Simulation summary

FeIrP in Amm2, -3% biaxial strain in the (001) plane | PBE | magnetization M: 0.7 Bohr magnetons per atom
B2 CoFe, at 7.5 GPa | PW91 | magnetization M: 2.2 Bohr magnetons per atom; vs experimental value: CoFe (Pm-3m) at ambient pressure: saturation moment per atom = 2.4 μB (nearly complete atomic order)
InCrO3 in R3c, +1% biaxial strain in the (11-20) plane | PBE | magnetization M: 0.6 Bohr magnetons per atom
Li4Co3AlO8 in R-3m | r2SCAN | magnetization M: 0.0 Bohr magnetons per atom
Ba2ZrMnO6 in P4/mmm | PBE | magnetization M: 0.3 Bohr magnetons per atom
NdS in Fm-3m | r2SCAN | magnetization M: 1.8 Bohr magnetons per atom
GdNaInHg in P4/nmm | PBE | magnetization M: 1.8 Bohr magnetons per atom
rock-salt NdO | HSE06 | magnetization M: 1.8 Bohr magnetons per atom
Sr2HfMnO6 in I4/m | PBEsol | magnetization M: 0.3 Bohr magnetons per atom
Mg7V in Fm-3m | WC (remark: not the ground state) | magnetization M: 0.3 Bohr magnetons per atom
FeCl3, sheet | HSE03 | magnetization M: 0.0 Bohr magnetons per atom
Cr2V2O7 in Ima2 | PBE+U | magnetization M: 0.7 Bohr magnetons per atom
Cr20Mn3P6 in Fm-3m | PBE | magnetization M: 0.1 Bohr magnetons per atom
Re2Se3Te in P3m1 | LDA | magnetization M: 0.0 Bohr magnetons per atom
double perovskite Ba2CoMoO6, at 5 GPa | HSE03 | magnetization M: 0.3 Bohr magnetons per atom
hedenbergite (CaFeSi2O6), -2.25% uniaxial strain along [001] | WC | magnetization M: 0.4 Bohr magnetons per atom
CdFeO2 in P4/mmm, on the lattice of CaFeO2 | PBEsol | magnetization M: 0.8 Bohr magnetons per atom
CrTiNbN3 in P3m1, -2% biaxial strain in the (0001) plane | optB88-vdW | magnetization M: 0.4 Bohr magnetons per atom
IrCo2 in P-3m1, +1.6% biaxial strain in the (0001) plane, other dimensions held | LDA | magnetization M: 1.0 Bohr magnetons per atom
Mn2As in P4/nmm | RPBE | magnetization M: 0.0 Bohr magnetons per atom
Fe13Mn3 in P4/mmm | r2SCAN | magnetization M: 2.6 Bohr magnetons per atom
CdSnCu2O4 in Imm2 | PBEsol (remark: not the ground state) | magnetization M: 0.1 Bohr magnetons per atom
CoCl2, 2D sheet, +2% uniaxial strain along a shortest lattice vector | r2SCAN | magnetization M: 1.0 Bohr magnetons per atom
NiFe in Fmmm, -1% uniaxial strain along [100] | PBEsol | magnetization M: 1.6 Bohr magnetons per atom; vs experimental value: unstrained Fe0.5Ni0.5 (alloy, Fm-3m): saturation moment per atom = 1.65 μB (magnetisation)
Mn2AuAl in Pmmm, -1.5% biaxial strain in the (001) plane | LDA | magnetization M: 1.3 Bohr magnetons per atom
MnRh2NiAl4 in Cmmm | PBE | magnetization M: 0.1 Bohr magnetons per atom
VNbS4 in P-6m2, -1.2% biaxial strain in the (0001) plane | vdW-DF-cx | magnetization M: 0.2 Bohr magnetons per atom
CsCaMn4As4 in P4/mmm | PBE | magnetization M: 0.0 Bohr magnetons per atom
CsFeGaF6 in Imma | PBE+U | magnetization M: 0.0 Bohr magnetons per atom
Fe2CoPd in P4/mmm, on the lattice of Fe2CoNi | rVV10 | magnetization M: 1.8 Bohr magnetons per atom
CrTi4NbN6 in P-3m1, +1% uniaxial strain along [0001] | HSE06 | magnetization M: 0.2 Bohr magnetons per atom
HfTi2VO8 in P2, +2% uniaxial strain along [010], other dimensions held | PBE | magnetization M: 0.1 Bohr magnetons per atom